Hf₃Ta₂Co₂ (space group #12), P = 8 GPa by PBEsol+DMFT → max. long-lived d moment (PM state) 0.117 μ_B, largest instantaneous d-shell magnetic moment 1.416 μ_B, effective mass enhancement 1.099
CdCr2SnO6 (space group R3) by DFT (PBEsol) → lowest ω_opt(Γ) (< 0 if imaginary) 110.5 cm⁻¹
MgHgPb2P4 (space group I-4), on the lattice of MgHgSn2P4 by DFT (PBEsol) → elastic constant C44 30.99 GPa, Voigt-Reuss-Hill Poisson ratio ν_VRH 0.362, longitudinal sound speed in the polycrystalline material 3.974 km s⁻¹, transverse acoustic velocity vT in polycrystalline form 1.848 km s⁻¹, Debye temperature ΘD from the average sound velocity 212.2 K
Bi₂RuFeO₆ (space group #166) by PBEsol+U → total magnetic moment per atom 0.60 μB per atom
Ca4N2HBr (space group R-3m) by RPA@r2SCAN → formation energy from the elements -1.22 eV/atom
Ni₇Pt₂ (space group #189) by PBEsol+DMFT → max. long-lived d moment (PM state) 0.371 μ_B, largest instantaneous d-shell magnetic moment 1.057 μ_B, effective mass enhancement 2.109
Be2ZnCd2SSe4 (space group Cm), Cm order with 67% unlike pairs by DFT (r2SCAN) → calculated E_gap 2.02 eV
Co₃Ag₄Cu (space group #10) by DFT (PBEsol) → a-axis length 4.734 Å, b-axis lattice constant 2.649 Å, cell parameter along the c axis 8.818 Å, crystallographic density Dx 10.11 g/cm3, mean distance to the closest neighbouring atom 2.573 Å, angle β between the conventional lattice vectors a and c 93.58 degrees
BaRhRuSn₂ (space group #129) by MS-B86bl → formation energy from the elements -0.35 eV/atom
HfSn2 (space group Cmcm) by MS2 → density of states N(E) averaged over approximately EF ± 0.2 eV 0.350 states/eV per atom
TaSn₂ (space group #181) by DFT (r2SCAN) → crystallographic density Dx 11.27 g/cm3, mean distance to the closest neighbouring atom 2.916 Å, a-axis length 5.366 Å, cell parameter along the c axis 7.416 Å, closest interatomic contact involving tin 2.916 Å
In7GaSe4S4 (space group P3m1), -0.75% uniaxial strain along [0001] by PET-OMat-S+D3(BJ) (machine-learned potential) → ΔE vs. the undeformed cell 0.168 meV per atom, σ (uniaxial, tension positive) -0.280 GPa
WRu₄NiAl₂ (space group #166) by SevenNet-l3i5 (machine-learned potential) → formation energy from the elements -0.38 eV/atom
InAlO₃ (space group #161) by optB88-vdW → hole eff. mass (directional harmonic avg.) 2.692 mₑ
La₃Pt₂CuIn₃ (space group #189) by SevenNet-l3i5 (machine-learned potential) → incompressibility 78 GPa
MgCd4S3Se2 (space group R3m) by SCAN+rVV10 → formation energy from the elements -0.91 eV/atom
Ti₅Al₁₁ (space group #99) by WC → density of states N(E) averaged over approximately EF ± 0.4 eV 0.484 states/eV per atom
Co4Ni3 (space group I4/mmm) by DFT (PBEsol) → lowest ω_opt(Γ) (< 0 if imaginary) 105.2 cm⁻¹
Zr₄GaSi (space group #97), P = 1.5 GPa by DFT (LDA) → calculated E_gap 0.00 eV
ZrNbSi₂Bi₂ (space group #99), ε_[001] = -1.2%, uniaxial by mBEEF → volume 19.9 Å³/atom
Mg₂Ga (space group #190) by OFR2 → volume 19.3 Å³/atom [observed: volume 20.15 Å³/atom (diffraction)]
CAtN (space group R3m) by r2SCAN+D3(BJ)+SOC → calculated smallest valence-to-conduction band gap at the same k-point 3.132 eV
TaNb3As4Se4 (space group C2), at 10 GPa by DFT (r2SCAN) → a-axis length 6.106 Å, b-axis lattice constant 12.09 Å, cell parameter along the c axis 6.105 Å, crystallographic density Dx 8.423 g/cm3, mean distance to the closest neighbouring atom 2.571 Å, shortest Nb–neighbor distance in the first coordination shell 2.628 Å
MgSbS2I (space group C2/m) by PBEsol+D3 (remark: doubtful: it includes the strain energy of another functional's geometry) → formation energy from the elements -0.96 eV/atom
MgLa₃Fe (space group #221) by MACE-MPA-0 (machine-learned potential) → lowest ω_opt(Γ) (< 0 if imaginary) -51.44 cm⁻¹
C2N2O2Se (space group Pnma), at 1 GPa by r2SCAN+D3(BJ) → average electron effective mass 2.08 mₑ
Au₂In₄Sn (space group #107) by DFT (PBEsol) → calculated E_gap 0.00 eV
Xe (space group P63/mmc) by vdW-DF3-opt2 → average electron effective mass 0.37 mₑ
Co₂PdSi₂ (space group #127), biaxially strained by +2.4% in the (100) plane by DFT (PBEsol) → volume 11.8 Å³/atom
HgSnBi2 (space group I-42d) by PET-OMAD-S (machine-learned potential) → volume 37.6 Å³/atom
MgZn2Te3 (space group Imm2) by DFT (r2SCAN) → volume 30.2 Å³/atom
PdAgZnTl (space group #216) by mBEEF → density of states N(E) averaged over approximately EF ± 0.2 eV 0.342 states/eV per atom, mean Fermi speed 9.926 10⁵ m/s